Simulation summary

Compound; Space group; Case; Functional; Remark; Result; measured
alumotantite (AlTaO₄); -; (010) face, 16.9 Å slab; AM05; -; E_vac − E_VBM 6.90 eV; -
spinel MgIn₂O₄; -; -; GGA-PBEsol; -; electron effective mass m* 0.24 mₑ; -
Y₂GaAlN₄; Cm, no. 8; (010) face, 5.2 Å slab; GGA-PBEsol; -; surface energy 1.10 J/m2; -
ScAl₂Ga₃As₆; P31m, no. 157; -; r²SCAN; -; atomic volume 23.8 Å3/atom; -
K₂CdZnBi₂; P6̄m2, no. 187; (112̄0) face, 4.8 Å slab; r²SCAN; -; surface energy 0.37 J/m2; -
In₃AsSb₂; P3m1, no. 156; (112̄0) face, 4.5 Å slab; MACE-MPA-0 (machine-learned potential); -; surface energy 0.33 J/m2; -
SnGe₃Si₂N₈; Pm, no. 6; neutral interstitial Cu (Cuᵢ), 28 atoms/cell; LDA; -; "total spin magnetic moment of the cell 1 μB; highest spin moment of any atom 0.401 μB"; -
GeWO₅; Cm, no. 8; -; r²SCAN; doubtful: it includes the strain energy of another functional's geometry; ΔE_f -1.88 eV/atom; -
LaPt₅; P6/mmm, no. 191; -; GGA-PBEsol; -; "mass per unit volume 16.88 g/cm^3; ⟨d_NN⟩ 2.753 Å; unit-cell edge length a 5.380 Å; c-axis lattice parameter 4.374 Å; average distance between Pt and its 6 nearest neighbours 2.684 Å"; a = 5.393, c = 4.388 Å (diffraction)
SnO₂; -; (100)-cut slab, ~7 Å thick, outermost O replaced by S; PBE0@PBE; -; CBM depth below vacuum 5.32 eV; -
ZrWC2; P-6m2; -; SCAN; -; electronic DOS in a window of about ±0.4 eV centered on the Fermi energy 0.515 states/eV per atom; -
ordered Zr₀.₅Ti₀.₅Si; Pmn2₁, no. 31; -; PET-OMAD-S (machine-learned potential); -; compression modulus 142 GPa; -
MoNiP; P6̄2m, no. 189; substitutional Pt on the Ni site (Pt_Ni), sublattice concentration 1/9; rev-vdW-DF2; doubtful: it includes the strain energy of another functional's geometry; substitutional energy 0.90 eV; -
NbMoS₂Se₂; P3m1, no. 156; neutral Se vacancy (V_Se) (site 1 of 4), 36 atoms/cell; r²SCAN+D3(BJ); -; electronic DOS in a window of about ±0.4 eV centered on the Fermi energy 0.426 states/eV per atom; -
Pt₂Si₃; P6₃/mmc, no. 194; -; PET-OMat-S (machine-learned potential); -; atomic volume 16.3 Å3/atom; -
CsCl-type ZrRu; -; neutral Zr-on-Ru antisite (Zr_Ru), 32 atoms/cell; r²SCAN+D3(BJ)-ATM; -; electronic DOS in a window of about ±0.4 eV centered on the Fermi energy 0.448 states/eV per atom; -
Bi4V4O15Cl; P1; -; LDA+U; -; highest spin moment of any atom 0.964 μB; -
Hf₂TiC₃; P3̄m1, no. 164; (101̄0) face, 11.2 Å slab; GGA-PBE; -; surface energy 3.79 J/m2; -
KBi₂; Fd3̄m, no. 227; substitutional Sb on the Bi site (Sb_Bi), sublattice concentration 1/16; r²SCAN; doubtful: the k-mesh, or the interpolation on it, may be too coarse; unit-cell edge length a 9.473 Å; -
ScNbO₄; I4₁/a, no. 88; (001) face, 5.3 Å slab; GGA-PBE; -; CBM depth below vacuum 3.38 eV; -
ordered Zn₀.₇₅Hg₀.₂₅Te; P4̄3m, no. 215; -; GGA-PBEsol; -; "highest phonon frequency at q = 0 for the cell used in the calculation 180.3 cm^-1; enthalpy of mixing ΔH_mix from the F4̄3m end members HgTe and ZnTe 10.32 meV per atom"; -
Ni₃Fe; Pmmn, no. 59; (100) face, 8.0 Å slab; PW91; doubtful: it includes the strain energy of another functional's geometry; surface energy 2.21 J/m2; -
Sr₂CaMgC₄O₁₂; Pm, no. 6; -; r²SCAN; -; electron effective mass m* 1.83 mₑ; -
NbWS₂Se₂; Cm, no. 8; -; PBE+D3(BJ); -; "unit-cell edge length a 12.27 Å; lattice constant b 3.291 Å; c-axis lattice parameter 5.713 Å; mass per unit volume 7.274 g/cm^3; ⟨d_NN⟩ 2.460 Å; lattice angle β of the conventional cell 99.09 degrees"; -
InAl2As3; P3m1; (11-20) surface, 6.2 Å film; GGA-PBEsol; -; surface energy 0.72 J/m2; -
Ti₂PBr; P6̄m2, no. 187; -; GGA-PBE; -; θ_D from elastic constants 433.5 K; -
BN; P6̄m2, no. 187; 2D slab, 3L; SCAN; -; E_vac − E_VBM 6.04 eV; -
MgZn₂CdO₄; Pm, no. 6; -; SevenNet-l3i5+D3(BJ) (machine-learned potential); -; "Voigt–Reuss–Hill shear modulus 31.85 GPa; Young's modulus (Voigt–Reuss–Hill average) 87.84 GPa; highest phonon frequency at q = 0 for the cell used in the calculation 554.0 cm^-1; enthalpy of mixing ΔH_mix from the Pm end members MgZn₃O₄ and MgCd₃O₄ 18.17 meV per atom; Poisson's ratio from the Hill-averaged bulk and shear moduli 0.379; polycrystalline longitudinal elastic wave velocity v_l 5.585 km/s"; -
InGaO₃; R3̄, no. 148; (0001) face, 4.8 Å slab; PBE0@PBE; -; calculated E_g (direct) 3.550 eV; bulk InGaO3 (β-Ga2O3 type, C2/m): band gap 3.3 eV (approximate)
ordered TiSi₀.₅Ge₀.₅; P2/m, no. 10; substitutional Sb on the Ge site (Sb_Ge), biaxially strained by +1.5% in the ordered crystal's own (001) plane, 1 out of 6; GGA-PBE; -; electronic DOS in a window of about ±0.4 eV centered on the Fermi energy 0.660 states/eV per atom; -
TaSbO5; Amm2; neutral Li interstitial, 28-atom cell, from the pure elements; GGA-PBEsol; -; defect formation enthalpy ΔH_f -2.49 eV; -
zircon-type ScPO₄; -; (110) face, 7.0 Å slab; r²SCAN+rVV10; -; CBM depth below vacuum 3.46 eV; -